When Mn1 O8 Pt3 [P2/m] is calculated with DFT-HSE06, the energy of formation is -0.76 eV per atom.

When antiferroelectric orthorhombic lead hafnium oxide is calculated with DFT-HSE06, the computed band gap is 3.82 eV. Experiment gives it a band gap of 3.4 eV (perovskite, optical measurement).

When As1 Sb1 Te3 [R3m] is calculated with r²SCAN+rVV10, the bulk modulus is 32 GPa.

When Al1 Cr2 Cu1 Rh2 S8 [Imm2] is calculated with DFT-r2SCAN, the energy of formation is -0.90 eV per atom.

When the (103) surface of C1 Ta3 [Immm] is calculated with r²SCAN+rVV10, the surface energy is 2.94 J/m².

We ran r²SCAN+rVV10 on F5 In1 O1 Zn2 [P2<sub>1</sub>] and found that its net moment is 0.00 μB per atom.

We ran DFT-r2SCAN on NaSbS<sub>2</sub> (sodium metathioantimonite) [R-3m] (remark: without LO-TO splitting) and found that its top optical phonon is 258 cm⁻¹.

When Cs1 F6 Fe1 [R-3] (wavelength: 193) is calculated with HSE06 with independent particles, at long wavelengths, the long-wave refractive index by independent particles on HSE06's bands is 1.70 and the long-wave birefringence by independent particles on HSE06's bands is 0.001.

When As3 Cs2 Na1 O9 [P2<sub>1</sub>3] is calculated with DD-r²SCANH with spin-orbit coupling, the computed band gap is 7.86 eV.

When Al2 Na1 Rb1 Te4 [P4/nbm] is calculated with DFT-HSE06, the computed least direct gap is 2.22 eV.

We ran DFT-HSE06 on La1 S3 Ti1 [Pnma] and found that its computed least direct gap is 1.25 eV.

When RuP<sub>4</sub> (ruthenium tetraphosphide) [P4<sub>1</sub>2<sub>1</sub>2] (temperature: 600, bands: hse06, carriers: holes, doping: 19) is calculated with phonons at Γ and the response to a field (r²SCAN), the static permittivity, as AMSET was given it is 19.3 and the polar phonon's effective energy is 36 meV.

We ran DFT-r2SCAN on Be3 Cu12 Si4 [I-43d] and found that its computed band gap is 0.00 eV.

We ran r²SCAN+rVV10 with independent particles and HSE06's gap, at long wavelengths on chalcopyrite zinc silicon diarsenide and found that its long-wave birefringence by independent particles is 0.020 and its long-wave refractive index by independent particles is 3.22. Measurements on ZnSiAs2 (I-42d) find a refractive index of 3.1 (experimental value quoted from a compilation).

When O13 Ru3 Sr7 [Pbam] is calculated with r²SCAN+DMFT at 600 K with no U on the anions, paramagnetic, the energy of the lowest plasmon by DMFT, for the best-conducting or the mean polarisation is 1.46 eV.

When AgBe2InTe4 [I-42m] is calculated with DFT-HSE06, the net moment is 0.00 μB per atom.

We ran DFT-PBEsol on Ba1 Ga2 Zn2 [I4/mmm] and found that its density is 6.39 g/cm³, its energy above competing phases is 12 meV/atom and its states at Fermi level is 0.43 per eV per atom.

We ran DFT-r2SCAN on N2 Sc1 Zr1 [R-3m] (spin-orbit: if heavy) and found that its phonon-limited resistivity at 300 K along the best direction in r2SCAN, with any correction for spin-orbit coupling is 13.16 μΩ cm, its ratio of the highest to the lowest resistivity by direction in r2SCAN, with any correction for spin-orbit coupling is 1.07, its phonon-limited resistivity at 77 K by Ziman's formula is 0.74 μΩ cm, its rise of the phonon-limited resistivity with temperature at 300 K in r2SCAN, with any correction for spin-orbit coupling is 0.475 % per K, its Drude lifetime of the electrons at 300 K in r2SCAN, with any correction for spin-orbit coupling is 8.5 fs and its plasma energy in r2SCAN, with any correction for spin-orbit coupling is 6.55 eV.

When the (001) surface of Br16 Cd3 Zn5 [C2] is calculated with r²SCAN+rVV10, the surface energy is 0.25 J/m².

We ran DFT-r2SCAN on O6 Sc2 W1 [P4<sub>2</sub>/mnm] and found that its lattice thermal conductivity along a at 300 K by the Boltzmann equation in r2SCAN is 10.46 W/(m K), its lattice thermal conductivity along b at 300 K by the Boltzmann equation in r2SCAN is 10.46 W/(m K), its lattice thermal conductivity along c at 300 K by the Boltzmann equation in r2SCAN is 9.48 W/(m K), its free path beyond which half of the heat is carried at 300 K by the Boltzmann equation in r2SCAN is 52.5 nm, its mean lattice thermal conductivity with one isotope of each element at 300 K by the Boltzmann equation in r2SCAN is 10.18 W/(m K) and its share of the heat-carrying phonons' scattering that is by four-phonon collisions at 300 K by the Boltzmann equation in r2SCAN is 7.3 %.

When As1 Au1 Ba2 [R-3m] is calculated with r²SCAN+rVV10, the bulk modulus is 29 GPa.

We ran r²SCAN+U on In1 O9 V3 [C2/c] and found that its shear modulus is 21 GPa and its Young's modulus is 52 GPa.

We ran DFT-r2SCAN on As1 N3 Y2 [Cm] and found that its bulk modulus is 120 GPa.

We ran DFT-r2SCAN on Ca3Tm12H4O12F14 [P-3m1] and found that its volume is 12.4 Å³ per atom.